Calculated properties

Cl$_4$Cr$_5$S$_3$ in P1, triclinic by r²SCAN+rVV10 -> ΔE$_f$ -1.1 eV per atom
BaIn$_2$S$_6$Sn in P1, triclinic by r²SCAN+rVV10 -> net magnetic moment μ 0.0 Bohr magnetons per atom
BiO$_3$SeTa in P2$_1$/m, monoclinic by a Pourbaix diagram (r²SCAN, with tabulated energies of ions and oxides) -> peak proportion of atoms other than oxygen and hydrogen passing into solution or the gas phase in the −0.7 to 0.7 V window at pH 1 33 %, volume ratio of oxygen-containing solid products to the parent phase at its least stable potential between −0.7 and 0.7 V at pH 1 0.0, max. ΔG$_{pbx}$ (pH 1, −0.7 to 0.7 V) 0.51 eV per atom
BaIr$_5$P$_2$Re in P4/mmm, tetragonal by r2SCAN -> ΔE$_f$ -0.6 eV per atom
N$_4$Zr$_3$ in P2$_1$/m, monoclinic by PBE -> net magnetic moment μ 0.0 Bohr magnetons per atom
EuO$_3$Se in R3m, rhombohedral by r2SCAN -> calculated VBM–CBM gap 0.9 eV
Cl$_2$H$_6$N$_2$Ni in Cm, monoclinic by HSE06+D3 -> atomic volume 11 Å^3/atom
CoMgMn$_3$Ni$_3$ in P4mm, tetragonal by r2SCAN -> maximum on-site magnetic moment 3.62 μ_B, J$_s$ 1.64 T, unsigned degree of spin polarisation at E$_F$ 73 %, min(E$_{non}$-FM) − E$_{FM}$ 12 meV per magnetic atom
MnPtCl6 in R-3 by r2SCAN -> net magnetic moment μ 0.0 Bohr magnetons per atom
BaCoF$_4$ in I4$_1$/a, tetragonal by PBE+U -> maximum on-site magnetic moment 2.53 μ_B, J$_s$ 0.00 T, min(E$_{non}$-FM) − E$_{FM}$ -1 meV per magnetic atom [experimental value: BaCoF4 (Cmc21): ordered moment = 3.4 μB (for Co, 4.7 K)]
MoO$_7$VY$_2$ in Imma, orthorhombic by r²SCAN+U -> maximum on-site magnetic moment 1.11 μ_B, J$_s$ 0.27 T, unsigned degree of spin polarisation at E$_F$ 100 %, min(E$_{non}$-FM) − E$_{FM}$ 6 meV per magnetic atom [experimental value: MoO7VY2 (Fd-3m): saturation moment per atom = 0.2055 μB (polycrystal, 2 K, SQUID magnetometry)]
BaPbRa in Pnma, orthorhombic by r²SCAN+rVV10 -> modulus of rigidity 9.8 GPa, elastic modulus (E) 25.1 GPa
Os$_3$Re in P6$_3$/mmc, hexagonal by PBE -> modulus of rigidity 252.1 GPa, elastic modulus (E) 624 GPa
AsBiSnTe in R3m, rhombohedral by rev-vdW-DF2 -> volumetric mass density 7.31 g/cm3, D(E$_F$) 0.05 per eV per atom
NiSiTm in Pnma, orthorhombic by PBE -> atomic volume 17 Å^3/atom
antifluorite K$_2$Te by r²SCAN+rVV10 -> modulus of rigidity 7 GPa, elastic modulus (E) 18.2 GPa
OsSbAs in Pmn21 by r2SCAN -> bulk modulus K 157 GPa
FeIrO$_6$Y in P312, trigonal by r²SCAN+U -> calculated smallest direct band-gap energy E$_g$,dir 0.65 eV
Al$_2$LaMg in I4$_1$/amd, tetragonal by r2SCAN -> atomic volume 25 Å^3/atom
SrTl in Pm$\bar{3}$m, cubic by r2SCAN -> modulus of rigidity 18.6 GPa, elastic modulus (E) 46 GPa
AgCl$_6$K$_2$V in C2/m, monoclinic by HSE06 -> calculated smallest direct band-gap energy E$_g$,dir 2.69 eV
F$_3$SnTl in P2$_1$, monoclinic by r²SCAN+rVV10 -> calculated smallest direct band-gap energy E$_g$,dir 3.33 eV
Li$_2$Mg$_5$Ni$_3$O$_{10}$ in P$\bar{1}$, triclinic by r2SCAN -> maximum on-site magnetic moment 1.61 μ_B, min(E$_{non}$-FM) − E$_{FM}$ -3 meV per magnetic atom
BC$_2$Mn$_2$ in I4/mmm, tetragonal by r2SCAN -> net magnetic moment μ 0.0 Bohr magnetons per atom
As$_2$CdRa$_2$ in Cmc2$_1$, orthorhombic by HSE06 -> calculated VBM–CBM gap 0.7 eV
Co$_3$FeY$_2$ in P6$_3$/mmc, hexagonal by PBEsol (remark: the magnetic order is undecided) -> maximum on-site magnetic moment 2.17 μ_B, J$_s$ 0.58 T, unsigned degree of spin polarisation at E$_F$ 46 %, min(E$_{non}$-FM) − E$_{FM}$ 0.0 meV per magnetic atom
MgSO4 in I-4 by HSE06 -> calculated VBM–CBM gap 7.4 eV
CuF$_2$ in Pna2$_1$, orthorhombic by r2SCAN -> calculated VBM–CBM gap 1.1 eV
Cr$_2$O$_4$Si in Fddd, orthorhombic by PBEsol+DMFT at 600 K -> share of the density of states projected onto magnetic ions at the poorer edge of that gap 79 %
MnO$_8$Re$_2$ in P$\bar{3}$m1, trigonal by r2SCAN -> atomic volume 17 Å^3/atom
Gd$_2$LiO$_6$Ru in P2$_1$/c, monoclinic by r2SCAN -> net magnetic moment μ 0.0 Bohr magnetons per atom
HgAl2Te4 in P21/m by r²SCAN+rVV10 -> atomic volume 32 Å^3/atom